Calculated properties

When LuCo3B2 (space group P6/mmm) is calculated with revPBE+D3, the lattice parameter a is 4.894 Å and the c-axis length is 2.968 Å. When LuCo3B2 (P6/mmm) is measured, a = 4.959, c = 3.035 Å (298 K).
We ran optB88-vdW on NaInSe2 (space group R-3m) and found that its lattice parameter a is 4.031 Å and its c-axis length is 20.913 Å. Measurements on it find a = 3.972, c = 20.89 Å (diffraction).
We ran DFT (PBEsol) on L12 CoPt₃ and found that its lattice parameter a is 3.831 Å. When it is measured, a = 3.84 Å (L1_2).
When CsCl-type thallium bromide is calculated with BEEF-vdW, the lattice parameter a is 4.114 Å. Experimentally, it has a = 3.97 Å (cubic).
We ran RPBE on rhombohedral cesium germanium chloride (remark: it relaxed far from the starting structure) and found that its lattice parameter a is 7.863 Å and its c-axis length is 12.325 Å.
When Co2Al5 (space group P63/mmc) is calculated with BLYP, the lattice parameter a is 7.764 Å and the c-axis length is 7.657 Å. Experimentally, it has a = 7.656, c = 7.593 Å.
When BaDy2CuO5 (space group Pnma) is calculated with r²SCANh, the lattice parameter a is 12.121 Å, the b-axis length is 5.645 Å and the c-axis length is 7.127 Å. Measurements on it find a = 12.248, b = 5.66, c = 7.173 Å (diffraction, on the paper's own axes).
We ran DFT (PBE) on Pd₂In₃ (space group P-3m1) and found that its lattice parameter a is 4.607 Å and its c-axis length is 5.621 Å. When Pd2In3 (P-3m1) is measured, a = 4.52, c = 5.49 Å (D5_13).
We ran r2SCAN meta-GGA on L12 PdAu₃ (space group Pm-3m) and found that its lattice parameter a is 4.075 Å.
When skutterudite iridium triantimonide is calculated with vdW-DF2, the lattice parameter a is 9.717 Å. In experiments on it, a = 9.248 Å (skutterudite, 298 K).
We ran r2SCAN meta-GGA on CoB (space group Pnma) and found that its lattice parameter a is 5.114 Å, its b-axis length is 3.044 Å and its c-axis length is 3.881 Å. Experimentally, CoB (Pnma) has a = 5.25, b = 3.042, c = 3.956 Å (powder X-ray diffraction, on the paper's own axes).
We ran SCAN on colquiriite-type LiSAF and found that its lattice parameter a is 5.041 Å and its c-axis length is 10.231 Å. Measurements on it find a = 5.07, c = 10.19 Å (single crystal).
We ran DFT (PBEsol) on Zr2InC MAX phase (space group P63/mmc) and found that its lattice parameter a is 3.330 Å and its c-axis length is 14.926 Å. Measurements on it find a = 3.34, c = 14.91 Å (MAX phase).
When potassium lutetium tungstate (space group C2/c) is calculated with vdW-DF2, the lattice parameter a is 11.003 Å, the b-axis length is 10.445 Å, the c-axis length is 7.714 Å and the beta is 131.35 deg. Experiment gives it a = 10.576, b = 10.214, c = 7.487 Å (single crystal, single-crystal X-ray diffraction, on the paper's own axes).
When Ti₅Ge₃ (space group P6₃/mcm) is calculated with HSE06+D3, the lattice parameter a is 7.394 Å and the c-axis length is 5.069 Å. When it is measured, a = 7.54, c = 5.22 Å (D8_8).
When Sr₂SnSe₅ (space group P2₁2₁2) is calculated with optB88-vdW, the lattice parameter a is 12.205 Å, the b-axis length is 16.654 Å and the c-axis length is 8.639 Å. When it is measured, a = 12.028, b = 16.541, c = 8.611 Å (293 K, diffraction, on the paper's own axes).